{"compound": "monoclinic Tl2Te (thallium(I) telluride)", "space_group": "C2/c", "method": "optB86b-vdW", "V/N [Å^3/atom]": 33.4, "expt.": "volume = 32.68 Å³/atom (293 K, diffraction)"}
{"compound": "cubic RbBi2", "space_group": "Fd-3m", "method": "RPBE", "lattice parameter a [Å]": 9.868, "expt.": "a = 9.609 Å (C15)"}
{"compound": "GaV4S8", "space_group": "F-43m", "method": "r²SCAN+rVV10", "C33 [GPa]": 144, "C44 [GPa]": 60.2, "C66 [GPa]": 60.2}
{"compound": "hcp ruthenium", "space_group": "P6_3/mmc", "method": "r²SCAN+rVV10", "isotropic shear modulus [GPa]": 215, "E (polycrystalline average) [GPa]": 536, "aggregate Poisson's ratio": 0.245, "C11 [GPa]": 630, "C12 [GPa]": 207, "C13 [GPa]": 193, "expt.": "shear modulus = 173 GPa (hcp, 298 K, annealed), Young's modulus = 422 GPa (annealed), Poisson's ratio = 0.25 (hcp, 298 K, annealed), C11 = 569.9 GPa (hcp, single crystal, 173 K), C12 = 187.8 GPa (hcp, single crystal, 298 K, adiabatic), C13 = 167.4 GPa (hexagonal, single crystal, 293 K, ultrasonic)"}
{"compound": "antifluorite Rb2S", "space_group": "Fm-3m", "method": "vdW-DF3-opt2", "calculated band gap [eV]": 1.78}
{"compound": "face-centered cubic iridium", "method": "rVV10", "V/N [Å^3/atom]": 15.0, "expt.": "volume = 14.15 Å³/atom (diffraction)"}
{"compound": "orthorhombic Mo2BC (molybdenum borocarbide)", "space_group": "Cmcm", "method": "rev-vdW-DF2", "longitudinal sound speed [km s⁻¹]": 8.18, "shear wave velocity [km s⁻¹]": 4.68, "θ_D [K]": 708, "expt.": "Debye temperature = 529 K (orthorhombic, calorimetric, counted per Mo atom only)"}
{"compound": "Sr(NO3)2", "space_group": "Pa-3", "method": "optB86b-vdW", "lattice parameter a [Å]": 7.753, "expt.": "a = 7.83 Å (G2_1 type, cubic)"}